Calculated properties

Task: estimate the PET-OMat-S (machine-learned potential) result for the (010) NiPtGe2 surface (space group No. 26) (slab thickness = 11.9 Å).
Answer: surface energy 1.44 J/m²

Task: estimate the r²SCAN+rVV10 result for the (010) AlScN2 surface (space group No. 33) (slab thickness = 10.3 Å).
Answer: electron affinity 1.82 eV

Task: estimate the RPBE+D3 result for Sn4SiGe3 (space group No. 156) (biaxially strained by +3% in the ordered crystal's own (0001) plane).
Answer: density of states within about 0.4 eV of the Fermi level 0.126 states/eV per atom

Experiment gives Cr (Im-3m) a volume of 11.99 Å³/atom (diffraction).
Q: What does PET-MAD-S 1.6 (machine-learned potential) give for chromium (space group No. 229)?
A: The volume is 11.4 Å³ per atom.

Task: estimate the DFT (PBE) result for Li2F (space group No. 164).
Answer: lattice constant a 2.887 Å and lattice constant c 5.056 Å

Q: What does MACE-MPA-0+D3(BJ) (machine-learned potential) give for a sheet of Ti2N2ClBr (space group No. 25) (1-layer slab)?
A: The energy of formation is -1.59 eV per atom.

Measurements on HfN (Fm-3m) find a volume of 11.53 Å³/atom (diffraction).
Task: estimate the DFT-LDA result for δ-hafnium nitride.
Answer: volume 11.1 Å³ per atom

Task: estimate the DFT (PBEsol) result for Li3InCo2O6 (space group C2/m).
Answer: volume 8.9 Å³ per atom

Task: estimate the DFT (PBE) result for TiYGe (space group No. 129).
Answer: density of states within about 0.2 eV of the Fermi level 1.058 states/eV per atom

Q: What does DFT (PBEsol) give for a neutral In-on-Sc antisite in AuCu3-type In3Sc (space group No. 221) (32 atoms/cell)?
A: The density of states within about 0.4 eV of the Fermi level is 0.447 states/eV per atom.

Q: What does DFT (PBE) give for SiGe (space group No. 6)?
A: The lattice constant a is 6.524 Å, the lattice constant b is 3.950 Å and the lattice constant c is 6.847 Å.

Q: What does DFT-LDA give for a neutral Sn-on-Se antisite (next to 3 Ta) in SnTaSe4 (space group No. 164) (24 atoms/cell)?
A: The density of states within about 0.4 eV of the Fermi level is 0.416 states/eV per atom.

Q: What does DFT (PBE) give for the (010) dinickel silicide surface (space group No. 62) (slab thickness = 3.7 Å) (remark: doubtful: it includes the strain energy of another functional's geometry)?
A: The surface energy is 1.86 J/m².

Q: What does PBE+D3(BJ) give for AlGa2InO6 (space group No. 8) (remark: doubtful: it includes the strain energy of another functional's geometry)?
A: The energy of mixing from Ga3AlO6 and In3AlO6 in the Cm structure is -6.647 meV/atom.

Task: estimate the DFT (PBEsol) result for NbTa4C5 (space group No. 12).
Answer: density of states within about 0.4 eV of the Fermi level 0.325 states/eV per atom

Q: What does DFT (PBEsol) give for substitutional S on the N site in H4NF (space group No. 186) (1/6 substitution) (remark: doubtful: it includes the strain energy of another functional's geometry)?
A: The substitution energy is 5.15 eV.

Q: What does HSE06@PBE give for a sheet of GaInSSe (space group No. 186) (1-layer slab) (remark: doubtful)?
A: The electron affinity is 3.63 eV.

Q: What does DFT (PBE) give for MoZrN2 (space group No. 187)?
A: The density of states within about 0.2 eV of the Fermi level is 0.535 states/eV per atom.

Q: What does r2SCAN meta-GGA give for SnSi11 (space group No. 25)?
A: The theoretical band gap is 0.37 eV.

Task: estimate the rVV10 result for NbTaPdSe6 (space group No. 8).
Answer: theoretical band gap 0.00 eV

Q: What does MACE-MPA-0 (machine-learned potential) give for the (0001) hcp rhodium surface (space group No. 194) (slab thickness = 4.3 Å)?
A: The surface energy is 1.81 J/m².

Q: What does WC give for NbCo3 (space group P63/mmc)?
A: The density of states within about 0.2 eV of the Fermi level is 0.988 states/eV per atom.

Task: estimate the DFT (PBEsol) result for a sheet of Tl2ClI (space group No. 38) (2L) (remark: doubtful).
Answer: electron affinity 3.27 eV

Q: What does EAM (force field) give for Mo2WTa2 (space group No. 12)?
A: The volume is 16.5 Å³ per atom.